Computed values

Q: What does PBE0@PBE give for PbTlI$_{2}$Br in No. 123 (P = 3 GPa)?
A: The calculated smallest direct gap is 1.797 eV.

Task: estimate the optB88-vdW result for orthorhombic magnesium germanium nitride in No. 33 ((100) in-plane biaxial strain of +3%).
Answer: calculated smallest direct gap 2.198 eV
In experiments on MgGeN2 (Pna21), the band gap is 4.28 eV (film, optical transmittance).

Task: estimate the GLLB-SC result for VTa$_{3}$O$_{10}$ in No. 6 (+2% uniaxial strain parallel to [100]).
Answer: calculated smallest direct gap 3.016 eV

Q: What does HSEsol give for GaIn$_{2}$ScO$_{6}$ in No. 187?
A: The calculated smallest direct gap is 3.257 eV.

Task: estimate the PBE result for AlBiLa$_{2}$O$_{6}$ in No. 148.
Answer: calculated smallest direct gap 2.357 eV

Task: estimate the PBE result for Mo$_{4}$S$_{5}$Se$_{3}$ in No. 156.
Answer: calculated smallest direct gap 0.821 eV

Q: What does PBE give for rock-salt aluminium nitride?
A: The calculated smallest direct gap is 5.332 eV.
Experimentally, AlN (F-43m) has a smallest direct gap of 5.93 eV (film, spectroscopic ellipsometry).

Q: What does HSE03 give for Ga2AlN3 in P3m1 (P3m1 order with 33% unlike pairs)?
A: The calculated smallest direct gap is 3.729 eV.
Experimentally, Ga2AlN3 (alloy, P63mc) has a band gap of 4.09 eV (film, photoluminescence peak).

Task: estimate the HSE06@PBE result for tetragonal NaNbO3 in P4/mbm (+1% biaxial strain in the (100) plane).
Answer: calculated smallest direct gap 3.872 eV
In experiments on unstrained NaNbO3 (Pbcm), the smallest direct gap is 4.45 eV (295 K, spectroscopic ellipsometry).

Task: estimate the r²SCAN result for AlLa$_{2}$ScO$_{6}$ in No. 146.
Answer: calculated smallest direct gap 4.613 eV

Q: What does TPSS give for β-quartz germanium oxide in No. 180?
A: The calculated smallest direct gap is 3.140 eV.
Measurements on GeO2 (rutile, P42/mnm) find a band gap of 4.68 eV.

Task: estimate the PBEsol result for ZnV2O6 in C2 (+2.25% biaxial strain in the (001) plane).
Answer: calculated smallest direct gap 2.554 eV
Experimentally, unstrained ZnV2O6 (C2/m) has a smallest direct gap of 2.6 eV (powder, diffuse reflectance).